DFT results

With optB88-vdW, we obtain for ordered Cd0.25Zn0.75Se (R3m) (+1.2% (11-20) biaxial strain) a calculated band gap of 0.57 eV. In experiments on Cd0.25Zn0.75Se (alloy, F-43m), the band gap is 2.46 eV (film, 15 K, photoluminescence). With GW (G0W0 from r2SCAN), we obtain for SrSb2SnO6 (R3) a calculated band gap of 4.59 eV.